Simulation summary

tetragonal hafnium silicon selenide (HfSiSe) (#129), neutral selenium vacancy, 24-atom cell, from the pure elements
functional: MACE-MPA-0 (machine-learned potential)
remark: doubtful: it relaxed to a cell whose proportions differ from the given one's by over 8%
formation enthalpy: 3.29 eV

β-Si3N4 (P63/m)
functional: GGA-PBEsol
remark: doubtful: it includes the strain energy of another functional's geometry
formation enthalpy: -1.26 eV per atom
measured: formation enthalpy -828 kJ/mol (powder, 298.15 K, fluorine combustion calorimetry)

tetragonal HfNi2Si2 (100) surface (#139), 7.4 Å film
functional: r²SCAN
remark: doubtful: it includes the strain energy of another functional's geometry
surface formation energy: 2.43 J/m2

chalcopyrite lithium indium telluride (110) surface (#122), 9.2 Å film
functional: rev-vdW-DF2
valence band maximum below the vacuum level: 5.74 eV

tetragonal BaSr3Ag8As8 (#139)
functional: GGA-PBE
formation enthalpy: -0.47 eV per atom

2H-SiC (P63mc), (10-10) surface, 13.3 Å film, hydrogen-capped
functional: PBEsol+D3
valence band maximum below the vacuum level: 4.92 eV

orthorhombic PdNiGe2 (#31), neutral nickel vacancy, 32-atom cell, from the pure elements
functional: r²SCAN
remark: doubtful: it includes the strain energy of another functional's geometry
formation enthalpy: 1.23 eV

cubic zirconium dodecaboride (ZrB12) (#225), (001) surface plane, 3.7 Å film
functional: r²SCAN
remark: doubtful: it includes the strain energy of another functional's geometry
surface formation energy: 3.86 J/m2

orthorhombic PdPt2Ni (110) surface (#47), 6.7 Å film
functional: GGA-PBE
mean density of states in a window of roughly ±0.2 eV centred on EF: 1.769 states/eV per atom
degree of spin polarisation around EF: -47.33 %
largest atomic spin magnetic moment: 0.943 Bohr magnetons

1T-PtSe2 (P-3m1)
functional: SevenNet-l3i5 (machine-learned potential)
remark: doubtful: it includes the strain energy of another functional's geometry
formation enthalpy: -0.36 eV per atom

cubic germanium (Ge) (#206), silicon substitutional, 1 in 32
functional: GGA-PBEsol
remark: doubtful: it includes the strain energy of another functional's geometry
energy of substitution: 0.21 eV

orthorhombic La2ThIr3Cd3 (#38)
functional: r²SCAN
formation enthalpy: -0.63 eV per atom

tetragonal ordered AlP0.4As0.6 (100) surface (#119), 5.9 Å film
functional: PET-MAD-S 1.6 (machine-learned potential)
surface formation energy: 0.94 J/m2

cubic magnesium (Mg) (#229)
functional: GGA-PBEsol
mean density of states in a window of roughly ±0.4 eV centred on EF: 0.427 states/eV per atom
elastic stiffness constant C11: 36.26 GPa
elastic stiffness constant C12: 37.64 GPa
elastic stiffness constant C44: 32.57 GPa

monoclinic GaAl4P3As2 (#8), neutral arsenic self-interstitial, 30-atom cell
functional: B3LYP
remark: doubtful: the moment doesn't fit the electron count, so bands are partly filled on this k-mesh
theoretical widest gap in the density of states around EF: 0.372 eV
theoretical gap between the highest occupied and lowest unoccupied levels: 0.000 eV
cell spin magnetic moment: 0.500 Bohr magnetons
largest atomic spin magnetic moment: 0.094 Bohr magnetons

cubic aluminum nitride (AlN) (#216), (110) surface plane, 6.2 Å film
functional: GGA-PBEsol
mean nearest-neighbour distance: 1.825 Å
distance between the top and bottom atomic planes of the slab: 4.627 Å
shortest interatomic distance: 1.789 Å

rhombohedral Zn2PI (#160)
functional: HSE06@PBE
theoretical direct band gap: 1.780 eV

rhombohedral ordered Mg0.5Zn0.5O (#166), neutral magnesium vacancy, 32-atom cell
functional: GGA-PBE
remark: doubtful: the moment doesn't fit the electron count, so bands are partly filled on this k-mesh
cell spin magnetic moment: 0.591 Bohr magnetons
largest atomic spin magnetic moment: 0.101 Bohr magnetons

ZrSSe (P-3m1), sheet, 2 layers
functional: rev-vdW-DF2
theoretical direct band gap: 1.211 eV

cubic ScNi2 (#227), scandium-site tantalum, 1 in 8
functional: revTPSS
mean density of states in a window of roughly ±0.4 eV centred on EF: 0.810 states/eV per atom

ordered GaSe0.625Te0.375, two-dimensional structure
functional: r²SCAN
remark: doubtful
valence band maximum below the vacuum level: 5.74 eV

MgZn3S2Se2 (P3m1)
functional: PET-OMat-S (machine-learned potential)
formation enthalpy: -0.87 eV per atom

In5GaTe2Se4 (Cm)
functional: r2SCAN+rVV10
theoretical direct band gap: 0.457 eV

La2C2IBr (Cm)
functional: PBE+D3(BJ)
formation enthalpy: -1.18 eV per atom